Computed values

DFT (PBEsol) run on Ti3Ni4Bi4 (space group I-42m) finished: formation energy = -0.3 eV per atom
PET-OMAD-S+D3(BJ) (machine-learned potential) run on Ga2TeSe4 (space group C2/m, monoclinic) finished: formation energy = -0.4 eV per atom
hybrid DFT (HSE06) run on alpha-FeMoO4 (space group C2/m, monoclinic) finished: formation energy = -1.9 eV per atom; vs measured: formation enthalpy -1060 kJ/mol, or -1.831 eV/atom (298 K, Kubaschewski's thermochemical tables)
DFT-LDA run on VMnAl2 (space group F-43m, cubic) (remark: doubtful: it includes the strain energy of another functional's geometry) finished: formation energy = -0.3 eV per atom
DFT-LDA run on MgCd2Se3 (space group C2/m, monoclinic) (remark: doubtful: it includes the strain energy of another functional's geometry) finished: formation energy = -0.7 eV per atom
DFT-LDA run on Ti2Pt3Zn2 (space group R-3m, rhombohedral) (remark: doubtful: it includes the strain energy of another functional's geometry) finished: formation energy = -0.7 eV per atom
hybrid DFT (HSE06) run on Mo2RuCu (space group P4mm, tetragonal) (remark: doubtful: it includes the strain energy of another functional's geometry) finished: formation energy = 0.3 eV per atom
hybrid DFT (HSE06) run on RaSb2O6 (space group P-31m, trigonal) finished: formation energy = -1.9 eV per atom
r2SCAN+D3(BJ)-ATM run on Y2LuScO6 (space group P21/c, monoclinic) finished: formation energy = -3.9 eV per atom
MACE-MPA-0 (machine-learned potential) run on PdNi2B (space group Cmcm, orthorhombic) finished: formation energy = -0.2 eV per atom
r2SCAN+rVV10 run on rhombohedral Mn5Al8 finished: formation energy = -0.2 eV per atom; vs measured: formation enthalpy -40.8 kcal/mol (298 K)
r2SCAN+D3(BJ) run on KSnFI2 (space group P21/m, monoclinic) finished: formation energy = -1.7 eV per atom
SG4 run on BiSbSeTe2 (space group Cm, monoclinic) (remark: doubtful: it includes the strain energy of another functional's geometry) finished: formation energy = -0.2 eV per atom
DFT-LDA run on ordered Hg0.5Zn0.5S (space group I-42d, tetragonal) finished: formation energy = -0.6 eV per atom
rVV10 run on GeGaSbSe (space group P3m1, trigonal) (remark: doubtful: it relaxed to a cell whose proportions differ from the given one's by over 8%) finished: formation energy = -0.2 eV per atom
PET-OMAD-S (machine-learned potential) run on SrAgGa6 (space group P4/mmm, tetragonal) finished: formation energy = -0.3 eV per atom